DFT results

With PBEsol, we obtain for CsInS₂ (#140) a mean electron effective mass of 0.29 m_e.

Calculations on AlN (#194) with PBE+D3 yield a volume of 8.5 Å³/atom. When AlN (P63mc) is measured, the volume is 10.43 Å³/atom (diffraction).

With r²SCAN+D3(BJ)-ATM, we obtain for Ga₈Se₅S₃ (#156) (ε_biax = +0.5% in the (0001) plane) a computed band gap of 1.48 eV.

With HSE06@PBE, we obtain for HgZnSSe (R3m) (+1.5% biaxial strain in the (0001) plane) a computed smallest direct gap of 1.175 eV.

With SevenNet-l3i5 (machine-learned potential), we obtain for Sn₄PbGe₃ (#156) a formation energy of 0.07 eV/atom.

Calculations on TiCoGe (P-62m) (+1.6% biaxial strain in the (0001) plane) with MACE-MPA-0 (machine-learned potential) yield a volume of 13.9 Å³/atom.

Calculations on Cd3Se2Te (P3m1) (+3% biaxial strain in the (0001) plane) with GW (G₀W₀@PBE) yield a computed band gap of 0.66 eV.

Calculations on Na₂Li₂Se₃O (#156) with PBE yield a volume of 20.5 Å³/atom.

With PBE+D3(BJ), we obtain for BaBiS2F (P4/nmm) a lowest optical phonon at the zone centre (negative if imaginary) of -95.65 cm⁻¹.

Calculations on Ge (P63/mmc) with PBE yield a density of states within about 0.2 eV of the Fermi level of 0.454 states/eV per atom.

Calculations on AgGaTe₂ (#140) with PBEsol yield a lattice constant a of 8.452 Å, a lattice constant c of 5.640 Å, a density of 7.135 g/cm³ and a mean distance to the nearest neighbour of 2.831 Å. In experiments on AgGaTe2 (chalcopyrite, I-42d), the density is 6.05 g/cm³ (X-ray).

Calculations on NbWTi₂O₈ (#44) (+2% [010] uniaxial strain) with r2SCAN yield a density of states within about 0.4 eV of the Fermi level of 0.564 states/eV per atom.

With r2SCAN, we obtain for Li₂CdGeO₄ (#12) a hole mass (harmonic mean over directions) of 1.536 m_e.

Calculations on Al₂PAs (#156) (ε_biax = -4.5% in the (112̄0) plane) with PBEsol (remark: doubtful) yield a static dielectric constant of 11.3.

With optB88-vdW, we obtain for BN (#187) (ε_biax = +1% in the (0001) plane) an energy relative to the unstrained cell of 5.841 meV/atom and a mean in-plane stress, positive in tension of 10.33 GPa.

With HSE06@PBE, we obtain for MgZn₂O₃ (#44) (+2.4% [001] uniaxial strain) a computed band gap of 3.22 eV. Experiment gives MgZn2O3 (alloy, P63mc) a band gap of 3.99 eV (film, optical transmission).

Calculations on B1 TaC with LDA yield a volume of 10.7 Å³/atom. Measurements on it find a volume of 11.04 Å³/atom (diffraction).

Calculations on chalcopyrite BeSiN₂ (#122) (-1.2% [001] uniaxial strain) with PBE+D3(BJ) yield a computed band gap of 3.40 eV.

Calculations on LiBTe2 (P3m1) with LDA yield a density of states within about 0.2 eV of the Fermi level of 0.337 states/eV per atom and a mean Fermi velocity of 3.999 10⁵ m/s.

Calculations on Sr3HfTi2O9 (P4/mmm) (at 4 GPa) with r2SCAN yield a volume of 12.4 Å³/atom.

Calculations on CaSrHf₂O₆ (#123) with MACE-MPA-0 (machine-learned potential) yield an elastic constant C44 of 66.04 GPa, a Poisson's ratio (Hill average) of 0.274, a longitudinal speed of sound in a polycrystal of 6.444 km/s, a transverse speed of sound in a polycrystal of 3.596 km/s and an elastic Debye temperature of 494.6 K.

With optB88-vdW, we obtain for Ga₄N₃As (#156) a density of states within about 0.2 eV of the Fermi level of 0.121 states/eV per atom.

With PBE+D3(BJ), we obtain for In₄TeSe₂S (#160) a volume of 29.9 Å³/atom.

With PBEsol, we obtain for PrAu₂Cd (#225) (ε_biax = +2.25% in the (001) plane) (remark: not the ground state) a net magnetic moment of 0.58 μB/atom.

Calculations on MgZnO2 (P-6m2) with PBE yield an elastic constant C33 of 240.9 GPa, an elastic constant C44 of 90.34 GPa, a Poisson's ratio (Hill average) of 0.338, a longitudinal speed of sound in a polycrystal of 6.901 km/s, a transverse speed of sound in a polycrystal of 3.411 km/s and an elastic Debye temperature of 502.7 K.

With r2SCAN, we obtain for alpha-Sn (Fd-3m) a Vickers hardness (empirical estimate) of 3.822 GPa, a longitudinal speed of sound in a polycrystal of 3.724 km/s, a transverse speed of sound in a polycrystal of 2.131 km/s and an elastic Debye temperature of 214.7 K. Experiment gives it a Debye temperature of 210 K (gray). Experiment gives Sn (I41/amd) a longitudinal speed of sound of 3380 m/s (293 K) and a transverse speed of sound of 1.67 km/s (polycrystal, 295 K). Experiment gives Sn (bct, I41/amd) a Vickers hardness of 5 kgf/mm² (annealed).

With PBE, we obtain for MgS (P63mc) a density of 2.027 g/cm³, a mean distance to the nearest neighbour of 2.465 Å, a lattice constant a of 4.034 Å, a lattice constant c of 19.65 Å and a mean distance from the Mg site to its 4 nearest neighbours of 2.466 Å. Experiment gives MgS (cubic, Fm-3m) a density of 2.68 g/cm³ (theoretical density).

With PET-OMat-S (machine-learned potential), we obtain for MgYAuSn (F-43m) (remark: without LO-TO splitting) a highest zone-center phonon frequency of 180 cm-1.

Calculations on LuTe (#225) (at the lattice parameters of LuSe) with PET-OMAD-S (machine-learned potential) (remark: without LO-TO splitting) yield a highest zone-center phonon frequency of 192 cm-1.

With PET-MAD-S 1.6 (machine-learned potential), we obtain for NaCl-type NaBr (ε_biax = -1.5% in the (111) plane) a volume of 25.9 Å³/atom. Experiment gives unstrained NaBr (Fm-3m) a volume of 26.64 Å³/atom (diffraction).

With PET-OMAD-S (machine-learned potential), we obtain for CaPbS₂ (#123) an elastic constant C44 of 19.30 GPa, a Poisson's ratio (Hill average) of 0.266, a longitudinal speed of sound in a polycrystal of 4.293 km/s, a transverse speed of sound in a polycrystal of 2.424 km/s and an elastic Debye temperature of 277.3 K.

With PBEsol, we obtain for GaPNSb (P3m1) (on the lattice of GaBNSb) a density of states within about 0.2 eV of the Fermi level of 0.301 states/eV per atom and a mean Fermi velocity of 5.490 10⁵ m/s.